Computed values

Formula & Space group & experiment & Theory & Result \\
\hline
La4Bi2AsN2 & C2/m & - & r2SCAN meta-GGA & lattice constant a 16.43 Å; b-axis length 4.225 Å; lattice parameter c 9.264 Å; density 6.332 g/cm³; average nearest-neighbour interatomic distance 2.514 Å; angle β between the conventional lattice vectors a and c 118.6 ° \\
ordered SnPtS2.5Se1.5 & Pm & - & r2SCAN+D3(BJ) & lattice constant a 6.329 Å; b-axis length 3.663 Å; lattice parameter c 11.55 Å \\
potassium bismuth oxide K3BiO4 & P-1 & a = 6.432, b = 6.573, c = 7.624 Å (single crystal, single-crystal X-ray diffraction, on the paper's own axes) & HSE06 hybrid DFT & lattice constant a 6.475 Å; b-axis length 6.609 Å; lattice parameter c 7.740 Å \\
tin bismuth tantalum oxide Sn2BiTaO6 & R3 & - & r2SCAN+rVV10 & lattice constant a 5.546 Å; lattice parameter c 19.90 Å \\